When the sodium lutetium cobalt fluoride NaLuCo<sub>2</sub>F<sub>8</sub> [#97] is calculated with PBE+U, the maximum site-projected spin moment is 2.800 Bohr magnetons.
When Cd3Mg4S4Se3 [R3m] is calculated with DFT-PBEsol, the cell volume per atom is 25 Å³ per atom.
When a sheet of SnZn<sub>3</sub>S<sub>2</sub>Se<sub>2</sub> is calculated with DFT-HSE06 (remark: doubtful), the electron affinity is 3.9 eV.
When K2PbSnBr6 [P4/mmm] (on the lattice of K2PbSnI6) is calculated with DFT-PBE, the average nearest-neighbor distance ⟨d<sub>NN</sub>⟩ is 3.332 Å and the average of the 2 shortest interatomic distances from the Br site is 3.162 Å.
When ordered AgTa<sub>0.5</sub>Nb<sub>0.5</sub>O<sub>3</sub> [#146] (biaxially strained by +1.5% in the (0001) plane) is calculated with DFT-PBEsol, the cell volume per atom is 12 Å³ per atom.
We ran optB88-vdW on the scandium gallium arsenide ScGaAs<sub>2</sub> [#166] and found that its cell volume per atom is 21 Å³ per atom.
We ran r²SCAN+D3(BJ) on antimonselite (antimony triselenide) (biaxially strained by -0.75% in the (100) plane) and found that its largest Sb–ligand distance in the first coordination shell is 2.992 Å and its lattice strain perpendicular to the (100) planes is 0.756 %.
When the Hf-Ta-Mo compound HfTaMo<sub>2</sub> [#123] is calculated with PET-OMAD-S (machine-learned potential), the second-order elastic constant C<sub>44</sub> is 31.64 GPa, the ν<sub>H</sub> is 0.396, the longitudinal sound speed in the polycrystalline material is 4.065 km s⁻¹, the aggregate shear-wave velocity V<sub>S</sub> is 1.685 km s⁻¹ and the Debye temperature derived from elastic moduli is 220.7 K.
When a sheet of molybdenum rhenium sulfide MoReS<sub>4</sub> (uniaxial strain of -0.5% in the sheet plane, transverse to the shortest primitive vector) is calculated with PBE+SOC, the WF is 4.5 eV.
We ran DFT-PBEsol on SiGeN<sub>2</sub>O [#4] and found that its ΔE<sub>f</sub> is -1.1 eV atom⁻¹.
We ran DFT-PBE on bismuth niobate [#65] and found that its cell volume per atom is 15 Å³ per atom. As measured, BiNbO4 (P-1) has a volume of 13.55 Å³/atom (diffraction).
We ran PET-OMAD-S (machine-learned potential) on cubic LAO [#221] and found that its cell volume per atom is 11 Å³ per atom. Experiment gives it a volume of 11.11 Å³/atom (diffraction).